Simulation summary

BaAg2SnSe3Te (space group P1); vdW-DF2 (remark: doubtful: the gap is so narrow that the bands may be inverted); CBM effective mass 0.24 mₑ
AgGaClBr3 (space group P1); PET-OMAD-S (machine-learned potential) (remark: without LO-TO splitting); top zone-centre optical mode 338 cm^-1
Fe3Co3Pt2 (space group Fmmm), biaxially strained by -1.5% in the (010) plane; PBEsol+DMFT; max. long-lived d moment (PM state) 2.198 Bohr magnetons; maximum instantaneous local moment of a d shell 2.598 Bohr magnetons
SrPb2SnTe3S (space group Pm), under uniaxial strain of +1% in the [100] direction; PET-OMAD-S (machine-learned potential); strain-induced change in total energy 0.305 meV/atom; stress along the uniaxial loading direction (positive for tension) 0.304 GPa
C2N4O4S3 (space group C2/c), at 4.5 gigapascals; HSE06+D3; CBM effective mass 2.43 mₑ
Ta2O5 (space group C2/m), under uniaxial strain of +1.6% in the [001] direction; evGW@r2SCAN; theoretical energy band gap 6.0 eV; vs measured: unstrained Ta2O5 (phase not stated): band gap 3.9 eV
TiNiGe half-Heusler; SevenNet-l3i5 (machine-learned potential); cell volume per atom 15 Å3/atom
ZrV2SnSe8 (space group P-3m1), spins ferromagnetic; r2SCAN+D3(BJ); E_f -0.9 eV/atom
PtAg5 (space group C2/m); EAM (force field); shear modulus (VRH average) 37.54 GPa; Young's modulus E in the Hill approximation 101.6 GPa; Poisson's ratio (Voigt–Reuss–Hill average) 0.353; aggregate compressional wave velocity VP 3.640 km/s; polycrystalline transverse sound velocity 1.735 km/s; Debye temperature from elastic constants 229.2 K
Ga2Al3NSb4 (space group R3m); HSE06 hybrid DFT; theoretical energy band gap 0.0 eV
Cr2Co3Cu (space group P4/mmm); SevenNet-0 (machine-learned potential); E_f 0.1 eV/atom
Mg2TlAl2 (space group P2/m); DFT-LDA; cell volume per atom 20 Å3/atom
body-centered cubic K; DFT (PBEsol); electronic density of states near the Fermi level (within about 0.2 eV) 0.723 states/eV per atom; mean magnitude of the group velocity on the Fermi surface 8.386 10⁵ m/s
C10H18Br2N4Se2Sn (space group P-1); r2SCAN+D3(BJ); theoretical density 2.483 g/cm3; mean nearest-neighbour (NN) spacing 1.226 Å; unit cell dimension a 6.989 Å; cell length b 7.352 Å; cell parameter along the c axis 8.685 Å; mean first-shell distance at the Se site 1.857 Å
WAu2 (space group P6/mmm); r2SCAN meta-GGA; E_f 0.6 eV/atom
YTaN2O (space group Pmc2_1), at 20 gigapascals; r2SCAN meta-GGA; theoretical energy band gap 1.2 eV; vs measured: YTaN2O (alloy, Pnma) at ambient pressure: band gap 2.1 eV (diffuse reflectance)
ScGaB2O6 (space group R-3); r2SCAN meta-GGA; E_f -2.8 eV/atom
HfZrAg (space group P4/nmm); HSE06 hybrid DFT (remark: doubtful: it includes the strain energy of another functional's geometry); E_f -0.1 eV/atom
KCs3I4 (space group Cmmm); r2SCAN meta-GGA; cell volume per atom 56 Å3/atom
CuAsSe4 (space group C2/m); DFT-LDA; electronic density of states near the Fermi level (within about 0.2 eV) 0.539 states/eV per atom
Ti3SnO8 (space group P2), under uniaxial strain of -0.75% in the [100] direction; HSE06 hybrid DFT; theoretical lowest direct bandgap 4.115 eV
BiNbO4 (space group P-1); revTPSS; theoretical energy band gap 2.7 eV; vs measured: band gap 3.36 eV (powder, diffuse reflectance)
WGa (space group I4_1/amd); r2SCAN meta-GGA; electronic density of states near the Fermi level (within about 0.2 eV) 0.493 states/eV per atom
Ti3Sn (space group Cmcm); HSE06 hybrid DFT; cell volume per atom 18 Å3/atom